Calculated properties

Q: What does r2SCAN+SOC give for MgSnSe2 in R-3m (at 2 GPa) (remark: doubtful: the gap is so narrow that the bands may be crossed or inverted)?
A: The computed band gap is 0.14 eV.

Q: What does MVS give for monoclinic KSbS₂ in C2/c?
A: The computed smallest direct gap is 2.219 eV.
Measurements on it find a band gap of 1.67 eV (polycrystal, 300 K, database entry flagged as not calculated).